formula & space group & method & remark & ΔHf [eV per atom] & measured \\
\hline
potassium indium sulfide KInS2 & R-3m & HSE06 & - & -1.00 & - \\
C4FeO4 & Ibam & rVV10 & - & -0.80 & Fe3(CO)12 (P21/c): formation enthalpy -1849 kJ/mol (298 K, high-temperature microcalorimetry) \\
indium aluminum oxide InAlO3 & R-3 & r²SCAN & - & -2.57 & - \\
strontium tin telluride SrSnTe2 & R-3m & LDA & - & -1.03 & - \\
Cl5Cs2KOZr & I4mm & r²SCAN+rVV10 & - & -2.47 & - \\
Mg5SSe4 & I4/mmm & TM & - & -1.35 & - \\
Al3NP2 & P63mc & r²SCAN+D4 & - & -0.75 & - \\
Pt2SiGe3 & Pn-3m & HSE06 & - & -0.38 & - \\
Cd3Ga3Bi3SeS2 & Cm & HSE06 & - & -0.39 & - \\
La-Cu-Ga compound LaCu4Ga & Cmmm & r²SCAN & - & -0.28 & - \\
zirconium nickel silicide ZrNiSi4 & R-3m & SCAN+rVV10 & - & -0.41 & - \\
Mg4SeTe3 & Cmmm & r²SCAN & - & -1.08 & - \\
tantalum niobium titanium carbide TaNbTi2C2 & P3m1 & LDA & doubtful: it includes the strain energy of another functional's geometry & -0.62 & - \\
Cu-Sn compound Cu7Sn & Fm-3m & HSE06 & - & 0.00 & - \\
Mg3OSSe & Cc & SevenNet-l3i5 (machine-learned potential) & - & -1.64 & - \\
Cd2GeP4Sn & I-4 & HSE06 & - & -0.16 & - \\